{"formula": "FeCrB8", "sg": "P2/m", "xc": "DFT-PBEsol", "formation energy from the elements [eV/atom]": -0.29}
{"formula": "Al2TlKF8", "sg": "Cmmm", "xc": "RPBE", "formation energy from the elements [eV/atom]": -3.07}
{"formula": "Zr2LaKO6", "sg": "Fm-3m", "xc": "DFT-PBEsol", "formation energy from the elements [eV/atom]": -3.19}
{"formula": "SnSc2SrO6", "sg": "R32", "xc": "WC", "remark": "doubtful: it includes the strain energy of another functional's geometry", "formation energy from the elements [eV/atom]": -2.94}
{"formula": "Ag2Sr2CTe", "sg": "P-6m2", "xc": "DFT-PBE", "formation energy from the elements [eV/atom]": 0.02}
{"formula": "NiPt3S4", "sg": "R3m", "xc": "MACE-MPA-0 (machine-learned potential)", "remark": "doubtful: it includes the strain energy of another functional's geometry", "formation energy from the elements [eV/atom]": -0.22}
{"formula": "Li2MnF6", "sg": "P-3m1", "xc": "DFT-PBEsol", "formation energy from the elements [eV/atom]": -2.66}
{"formula": "K2SnWO6", "sg": "P4/mmm", "xc": "DFT-PBEsol", "formation energy from the elements [eV/atom]": -1.99}
{"formula": "ZnPbSSe", "sg": "R3m", "xc": "DFT-PBE", "remark": "doubtful: it includes the strain energy of another functional's geometry", "formation energy from the elements [eV/atom]": -0.44}
{"formula": "Ta3SiC4", "sg": "P-43m", "xc": "PET-OMAD-S (machine-learned potential)", "formation energy from the elements [eV/atom]": 0.08}
{"formula": "3C-GaP", "xc": "DFT-PBE", "formation energy from the elements [eV/atom]": -0.42, "experiment": "formation enthalpy -103 kJ/mol (from red phosphorus, at 298 K, by solution calorimetry in liquid tin)"}
{"formula": "TiSi", "sg": "Cmmm", "xc": "LAK", "formation energy from the elements [eV/atom]": -0.43, "experiment": "TiSi (Pnma): formation enthalpy -159 kJ/mol"}
{"formula": "CrTaC2", "sg": "R-3m", "xc": "DFT-PBEsol", "formation energy from the elements [eV/atom]": -0.25}
{"formula": "fluorite-type Si2Ni", "xc": "revPBE", "formation energy from the elements [eV/atom]": -0.30, "experiment": "formation enthalpy -20.7 kcal/mol (CaF2 type)"}
{"formula": "Ga2Ni6Tb3", "sg": "Im-3m", "xc": "DFT-PBE", "formation energy from the elements [eV/atom]": -0.54}
{"formula": "Al4W9Ti3", "sg": "C2", "xc": "DFT-PBE", "formation energy from the elements [eV/atom]": -0.12}
{"formula": "SnMgAu2Y2", "sg": "P3m1", "xc": "DFT-r2SCAN", "remark": "doubtful: it includes the strain energy of another functional's geometry", "formation energy from the elements [eV/atom]": -0.76}
{"formula": "GeBiSbSe4", "sg": "R3m", "xc": "rev-vdW-DF2", "formation energy from the elements [eV/atom]": -0.30}
{"formula": "Al2NP", "sg": "P3m1", "xc": "DFT-r2SCAN", "remark": "doubtful: it includes the strain energy of another functional's geometry", "formation energy from the elements [eV/atom]": -0.86}
{"formula": "GeSn3O8", "sg": "R3m", "xc": "AM05", "formation energy from the elements [eV/atom]": -1.08}
{"formula": "Sn3ZrS6Te2", "sg": "Cm", "xc": "PET-OMAD-S (machine-learned potential)", "formation energy from the elements [eV/atom]": -0.58}
{"formula": "δ′-NbN", "sg": "P63/mmc", "xc": "AM05", "formation energy from the elements [eV/atom]": -1.31, "experiment": "NbN (phase not stated): formation enthalpy -235.1 kJ/mol (298 K)"}
{"formula": "SnTiS4", "sg": "P3m1", "xc": "PBE+D3(BJ)", "formation energy from the elements [eV/atom]": -0.95}
{"formula": "Hf2Si3Ge5", "sg": "I-4m2", "xc": "DFT-PBEsol", "formation energy from the elements [eV/atom]": 0.33}
{"formula": "MoWN2", "sg": "P-3m1", "xc": "RPBE", "remark": "doubtful: it includes the strain energy of another functional's geometry", "formation energy from the elements [eV/atom]": -0.13}
{"formula": "SnPdSb2", "sg": "R3m", "xc": "DFT-PBEsol", "formation energy from the elements [eV/atom]": -0.01}
{"formula": "ZnCaSSe", "sg": "P3m1", "xc": "rSCAN", "formation energy from the elements [eV/atom]": -1.39}
{"formula": "Sn3TiTe8", "sg": "P-3m1", "xc": "PBE+D3(BJ)", "formation energy from the elements [eV/atom]": -0.24}
{"formula": "Ni2AuPt3Fe2", "sg": "Pmm2", "xc": "SevenNet-0 (machine-learned potential)", "formation energy from the elements [eV/atom]": -0.04}
{"formula": "Sr3ZrSn2O9", "sg": "P-3m1", "xc": "SevenNet-l3i5 (machine-learned potential)", "formation energy from the elements [eV/atom]": -2.53}
{"formula": "TaHf3Si8", "sg": "C222", "xc": "DFT-r2SCAN", "formation energy from the elements [eV/atom]": -0.47}
{"formula": "AgY", "sg": "Cmcm", "xc": "DFT-r2SCAN", "formation energy from the elements [eV/atom]": -0.32, "experiment": "AgY (Pm-3m): formation enthalpy -53.6 kJ/mol, or -0.278 eV/atom"}